Simulation summary

## CaRuO4 in I41/amd, neutral H interstitial, 48-atom cell
DFT-PBEsol results
M$_{tot}$ per cell: 1 μ_B
largest on-site spin moment: 0.804 μ_B

## Mg$_{8}$LaAg$_{4}$ in I4/mmm
SCAN results
density of electronic states g(E) within roughly 0.4 eV on either side of the Fermi level: 0.502 states/eV per atom

## CaLaAuZn in F$\bar{4}$3m, (1 1 0) facet, 5.2-Å-thick slab
DFT-r2SCAN results
density of electronic states g(E) within roughly 0.2 eV on either side of the Fermi level: 0.878 states/eV per atom

## HfMn$_{2}$P$_{2}$, (100) thin film, ca. 8 Å thick, in the ordered crystal's own setting, outermost Mn sites occupied by Cr
PBEsol+DMFT results
maximum long-time d-shell magnetic moment in the paramagnetic phase: 2.483 μ_B
highest instantaneous on-site magnetic moment of the d electrons: 3.011 μ_B

## Cu$_{2}$HgGeSTe$_{3}$ in Cm, (0 1 0) facet, 4.2-Å-thick slab
DFT-HSE06 results
theoretical E$_{g}$: 1.53 eV

## NaAlSe$_{2}$ in I$\bar{4}$2d
DFT-HSE06 results
atomic volume: 26.4 Å^3/atom
expt.: NaAlSe2 (C2/c): volume 24.88 Å³/atom (diffraction)

## Cd$_{2}$Hg$_{3}$Zn$_{2}$Te$_{7}$ in P1, In$_{Hg}$ (site 3 of 3), site fraction 1/6
DFT-HSE06 results
theoretical max. energy gap near E$_{F}$: 0.731 eV
theoretical E$_{LUMO}$ − E$_{HOMO}$: 0.000 eV

## Li$_{4}$CuNBr$_{2}$ in Immm
PET-OMAD-S (machine-learned potential) results
G$_{Hill}$: 20.34 GPa
Young's modulus (Voigt–Reuss–Hill average): 51.75 GPa
ν (Hill average): 0.272
longitudinal sound speed in the polycrystalline material: 4.474 km/s
transverse wave speed c$_{T}$ in a polycrystalline solid: 2.504 km/s
Θ$_{D}$ (elastic): 323.0 K

## Mg4Au2In in R-3m, (10-11) surface, 4.0 Å film
DFT-HSE06 results
theoretical E$_{g}$: 0.00 eV

## NbRhAl$_{2}$ in P4/mmm, (1 1 0) facet, 10.4-Å-thick slab
r2SCAN+D3(BJ)-ATM results
surface energy per unit area: 2.29 J/m²

## cubic zirconium trialuminide, neutral V$_{Zr}$, 32-atom host supercell
MS2 results
density of electronic states g(E) within roughly 0.4 eV on either side of the Fermi level: 0.332 states/eV per atom

## orthorhombic yttrium indium oxide, (1 0 0) facet, 11.6-Å-thick slab
DFT-HSE06 results
ionization potential: 6.78 eV

## YRh$_{2}$B$_{2}$C in I4/mmm, (1 0 0) facet, 7.5-Å-thick slab
DFT-PBEsol results
work function Φ: 4.46 eV

## Ti$_{2}$CoCu$_{3}$Al$_{2}$ in Pm, In$_{Al}$ (5-fold site), 25% In-doped
OFR2 results
density of electronic states g(E) within roughly 0.4 eV on either side of the Fermi level: 0.690 states/eV per atom

## CsIrS2 (11-20) surface in P63/mmc, hexagonal, film 3.8 angstroms in thickness
PET-MAD-S 1.6 (machine-learned potential) results
surface energy per unit area: 0.45 J/m²

## YLuO$_{3}$ in R3c, neutral Y$_{Lu}$, 30-atom cell, chemical potentials of the pure elements
rev-vdW-DF2 results
remark: doubtful: it includes the strain energy of another functional's geometry
energy of formation: 0.00 eV

## V$_{2}$MoCr in Fm$\bar{3}$m, Nb$_{Mo}$, site fraction 1/8
DFT-HSE06 results
density of electronic states g(E) within roughly 0.4 eV on either side of the Fermi level: 0.795 states/eV per atom

## Pd$_{5}$Te in C2/m, (1 1 0) facet, 9.2-Å-thick slab
DFT-r2SCAN results
surface energy per unit area: 1.09 J/m²

## RbNaIrF$_{6}$ in P312
DFT (LDA) results
largest on-site spin moment: 0.668 μ_B

## WMo$_{6}$ in I4/mmm
DFT-r2SCAN results
atomic volume: 15.7 Å^3/atom

## Sb$_{2}$Se$_{2}$Te in R3m, Si$_{Se}$ (6-fold site), site fraction 1/14
DFT (LDA) results
remark: doubtful: it includes the strain energy of another functional's geometry
substitution energy E$_{sub}$: 2.02 eV

## Sc$_{4}$PdNi$_{2}$Cu in R$\bar{3}$m, Cd$_{Pd}$, site fraction 1/4
vdW-DF3-opt1 results
density of electronic states g(E) within roughly 0.4 eV on either side of the Fermi level: 0.747 states/eV per atom

## karrooite (MgTi2O5) in Cmcm, V substituting for Mg, 1 in 6
DFT-r2SCAN results
M$_{tot}$ per cell: 3 μ_B

## Mg$_{2}$Zn$_{3}$Se$_{4}$Te in R3m, (11$\bar{2}$0) facet, 8.2-Å-thick slab
DFT-HSE06 results
theoretical E$_{g}$: 2.96 eV